Computed values

DFT-r2SCAN predicts that RbTaB₂O₆ [Pmn2₁, no. 31] has a volume per atom of 14.0 Å3/atom. r²SCAN+rVV10 predicts that K₅AuO₂I₂ [Pbam, no. 55] has a volume per atom of 27.1 Å3/atom. In experiments on it, the volume is 27.84 Å³/atom (diffraction). DFT-r2SCAN predicts that LiMg₂TcN₄ [Pmn2₁, no. 31] has a volume per atom of 12.5 Å3/atom. DFT-HSE06 gives Bi₂CdSnO₆ [R3, no. 146] a volume per atom of 14.8 Å3/atom. r²SCAN+rVV10 predicts that Cr₂S₃ [R3̄c, no. 167] has a volume per atom of 16.9 Å3/atom. HSE06+D3 gives Bi₂Te₃ [R3m, no. 160] a volume per atom of 32.8 Å3/atom. Experiment gives Bi2Te3 (R-3m) a volume of 33.87 Å³/atom (diffraction). DFT-r2SCAN predicts that Li₂NiH₅ [P4/mmm, no. 123] has a volume per atom of 8.0 Å3/atom. r²SCAN+rVV10 predicts that Rb₂HgTe₂ [Cmc2₁, no. 36] has a volume per atom of 40.1 Å3/atom. DFT-r2SCAN predicts that AuTh2ON [I-4m2] has a volume per atom of 20.2 Å3/atom. DFT-PBEsol gives SrGe₃ [Pm3̄m, no. 221] a volume per atom of 21.3 Å3/atom. DFT-PBEsol gives SrPtH₄ [Immm, no. 71] a volume per atom of 11.8 Å3/atom. DFT-r2SCAN predicts that YZrNi₂Ge₄ [Immm, no. 71] has a volume per atom of 16.7 Å3/atom. DFT-r2SCAN gives IrBe₃ [C2/m, no. 12] a volume per atom of 9.5 Å3/atom. r²SCAN+rVV10 predicts that ordered Ta₀.₅Nb₀.₅S₂ [P3̄m1, no. 164] has a volume per atom of 19.5 Å3/atom. DFT-r2SCAN predicts that ScAuSi [P6₃mc, no. 186] has a volume per atom of 17.8 Å3/atom. Experiment gives ScAuSi (P-6m2) a volume of 17.42 Å³/atom (diffraction). r²SCAN+rVV10 gives BiInTe [R-3m] a volume per atom of 36.8 Å3/atom.